First-principles data

formula & space group & system & theory & remark & result & experiment \\
\hline
inverse Heusler Ti$_{2}$FeGa & - & - & DFT-PBEsol & - & density of states within about 0.2 eV of the Fermi energy 1.633 states/eV per atom; ⟨v$_{F}$⟩ 1.546 10⁵ m/s & - \\
Cd$_{2}$InSn & P2$_{1}$/m & - & hybrid DFT (HSE06) & - & atomic volume 25.2 Å³/atom & - \\
La$_{2}$SiO$_{5}$ & C2/c & (001) biaxial strain, ε = +1.5% & r2SCAN+SOC & - & conduction-band effective mass 0.78 m₀ & - \\
NbPt$_{2}$Se$_{5}$Te & P3m1 & - & r2SCAN+rVV10 & - & elastic constant C$_{33}$ 27.76 GPa; elastic constant C$_{44}$ 15.96 GPa; Poisson's ratio (Hill) 0.244 & - \\
ordered Nb$_{3}$Mo$_{0.25}$W$_{0.75}$ & I4/mmm & - & DFT-PBEsol & - & density of states within about 0.4 eV of the Fermi energy 1.083 states/eV per atom & - \\
Ba$_{2}$LaSbO$_{6}$ & P4/mmm & in the unit cell of Ba$_{2}$TlSbO$_{6}$ & DFT-PBEsol & - & density of states within about 0.2 eV of the Fermi energy 0.206 states/eV per atom & - \\
Co2CuSn & Fm-3m & - & DFT (LDA) & - & ΔE$_{f}$ -0.01 eV atom⁻¹ & - \\
C$_{18}$H$_{4}$F$_{4}$N$_{4}$O$_{4}$ & P-1 & - & r2SCAN+D4 & - & orientationally averaged effective hole mass (harmonic average) 5.688 m₀ & - \\
C$_{10}$H$_{6}$Cl$_{2}$N$_{2}$S$_{2}$ & P-1 & - & r2SCAN+D3(BJ) & doubtful & orientationally averaged effective hole mass (harmonic average) 5.971 m₀ & - \\
C$_{10}$Br$_{8}$ & P2$_{1}$/c & - & SevenNet-0+D3(BJ) (machine-learned potential) & - & atomic volume 21.5 Å³/atom & C10Br8 (Pbcn): volume 20.44 Å³/atom (100 K, diffraction) \\
PbTe & Pm-3m & at 1.5 GPa & DFT-PBEsol & - & density of states within about 0.2 eV of the Fermi energy 0.633 states/eV per atom; ⟨v$_{F}$⟩ 7.040 10⁵ m/s & - \\
ZnSe & P4$_{2}$/mnm & (100) biaxial strain, ε = +1.5% & DD-RSH-CAM & - & calculated energy band gap 2.79 eV & unstrained ZnSe (phase not stated): band gap 2.7 eV (300 K, direct; zincblende and wurtzite not distinguished) \\
NiSbSn & R-3m & - & rMS-RPBEl & - & calculated energy band gap 0.00 eV & - \\
2H-Si & - & under +2.25% shear between [0001] and [1-100] & hybrid DFT (HSE06) & - & average nearest-neighbour interatomic distance 2.346 angstrom; shortest bond length from Si to its first coordination sphere 2.344 angstrom; maximum distance from Si to its first-shell neighbors 2.369 angstrom & - \\
Sc$_{3}$VO$_{6}$ & R3 & - & WC & - & magnetization M 0.20 μB per atom & - \\
ordered AlAs$_{0.8}$Sb$_{0.2}$ & Imm2 & (001) biaxial strain, ε = +3.6% & DFT (LDA) & - & calculated energy band gap 0.84 eV & - \\
Ni9ZnSb2 & P4/mmm & - & MS0 & doubtful & ΔE$_{f}$ -0.14 eV atom⁻¹ & - \\
Hg$_{5}$ZnSe$_{5}$Te & P3 & - & DFT (r2SCAN) & - & calculated energy band gap 0.00 eV & - \\
FrCrSe2 & R-3m & - & hybrid DFT (HSE06) & - & conduction-band effective mass 0.33 m₀ & - \\
Pd$_{2}$AuCuSn$_{4}$ & P-3m1 & - & DFT-PBEsol & - & ΔE$_{f}$ -0.35 eV atom⁻¹ & - \\
V$_{2}$PdSi$_{2}$ & P4/mbm & - & BEEF-vdW & - & ΔE$_{f}$ -0.43 eV atom⁻¹ & - \\
Rh$_{8}$Co & I4/mmm & P = 2 GPa & PET-OMat-S (machine-learned potential) & - & atomic volume 13.6 Å³/atom & - \\
ordered In$_{0.25}$Ga$_{0.75}$S & R3m & P = 2 GPa & rev-vdW-DF2 & - & conduction-band effective mass 0.16 m₀ & - \\
MgPd$_{6}$Ga & P4/mmm & - & hybrid DFT (HSE06) & - & Poisson's ratio (Hill) 0.382 & - \\
Sb2B2N3P & R3m & - & MS-B86bl & doubtful: it includes the strain energy of another functional's geometry & ΔE$_{f}$ 0.23 eV atom⁻¹ & - \\
TaPt$_{2}$Ni & I4/mmm & - & PBEsol+DMFT & - & max. long-lived d moment (PM state) 0.080 Bohr magnetons; largest equal-time local magnetic moment of any d shell 1.017 Bohr magnetons; effective mass enhancement 1.212 & - \\
CsZnP & P-6m2 & - & BEEF-vdW & - & elastic constant C$_{13}$ 6.86 GPa; elastic constant C$_{33}$ 54.46 GPa; elastic constant C$_{44}$ 13.22 GPa; Poisson's ratio (Hill) 0.217; longitudinal wave velocity of the polycrystalline aggregate 3.778 km s⁻¹; transverse sound velocity v$_{t}$ of the polycrystalline aggregate 2.271 km s⁻¹ & - \\
BaSrGeS4 & P21/m & - & hybrid DFT (HSE06) & - & shortest bond length from S to its first coordination sphere 2.193 angstrom; maximum distance from S to its first-shell neighbors 2.214 angstrom & - \\
Zr$_{4}$InCdC$_{2}$ & P-6m2 & - & DFT-PBEsol & - & density of states within about 0.2 eV of the Fermi energy 0.585 states/eV per atom & - \\
BaVS$_{3}$ & Pm-3m & P = 2 GPa & DFT (LDA) & - & calculated energy band gap 0.00 eV & - \\
orthorhombic Ta$_{3}$N$_{5}$ & - & uniaxial strain ε = -3% along [100] & DFT-PBEsol & - & energy difference ΔE with respect to the unstrained lattice 9.635 meV atom⁻¹; uniaxial stress (tension positive) -7.823 GPa & - \\
C$_{16}$H$_{10}$HgN$_{4}$O$_{2}$ & P-1 & - & rVV10 & - & ΔE$_{f}$ -0.13 eV atom⁻¹ & - \\